{"compound": "ScIrCoGe", "space_group": "F-43m, no. 216", "method": "DFT-r2SCAN", "volume per atom [Å³ per atom]": 14.4}
{"compound": "ZrMoWO8", "space_group": "Cm, no. 8", "system": "at a pressure of 3 GPa", "method": "DFT (LDA)", "volume per atom [Å³ per atom]": 12.7}
{"compound": "As4GeS8", "space_group": "F-43m, no. 216", "system": "at a pressure of 4.5 GPa", "method": "LAK", "volume per atom [Å³ per atom]": 21.7}
{"compound": "CsIrS2", "space_group": "P63/mmc, no. 194", "method": "PET-OMat-S (machine-learned potential)", "volume per atom [Å³ per atom]": 22.7}
{"compound": "CoNiAl2", "space_group": "P21/m, no. 11", "method": "DFT-PBEsol", "volume per atom [Å³ per atom]": 12.0}
{"compound": "CdSiAsP", "space_group": "I212121, no. 24", "method": "DFT-r2SCAN", "volume per atom [Å³ per atom]": 22.6}
{"compound": "MnFeCo3Ni3", "space_group": "P4mm", "system": "+1.2% biaxial strain in the (001) plane", "method": "DFT-PBEsol", "volume per atom [Å³ per atom]": 10.7}
{"compound": "AlAsSiS", "space_group": "P3m1, no. 156", "system": "under biaxial strain of -0.5% in the (0001) plane", "method": "r²SCAN+D3(BJ)", "volume per atom [Å³ per atom]": 22.3}
{"compound": "CaH2", "space_group": "P42/mnm, no. 136", "method": "DFT-r2SCAN", "volume per atom [Å³ per atom]": 15.7, "experimental value": "CaH2 (Pnma): volume 12.25 Å³/atom (150 K, diffraction)"}
{"compound": "PtAuAg2", "space_group": "R-3m", "system": "+2.4% uniaxial strain along [0001]", "method": "EAM (force field)", "volume per atom [Å³ per atom]": 16.3}
{"compound": "PdTaF6", "space_group": "Fm-3m, no. 225", "method": "PET-MAD-S 1.6 (machine-learned potential)", "volume per atom [Å³ per atom]": 20.0}
{"compound": "MgY2Ni9", "space_group": "R3m, no. 160", "system": "under biaxial strain of +0.75% in the (10-10) plane", "method": "DFT-PBEsol", "volume per atom [Å³ per atom]": 13.5}
{"compound": "Zr2TiV6Mn3", "space_group": "Immm, no. 71", "system": "-0.5% axial strain in the [001] direction", "method": "DFT-r2SCAN", "volume per atom [Å³ per atom]": 14.2}
{"compound": "ordered LaAs0.8P0.2", "space_group": "I4/mmm, no. 139", "method": "SCAN+rVV10", "volume per atom [Å³ per atom]": 29.1}
{"compound": "Sn3GeO8", "space_group": "Immm", "method": "DFT-PBEsol", "volume per atom [Å³ per atom]": 11.5}
{"compound": "Pb4GeSTe4", "space_group": "I4mm", "method": "DFT-PBEsol", "volume per atom [Å³ per atom]": 30.9}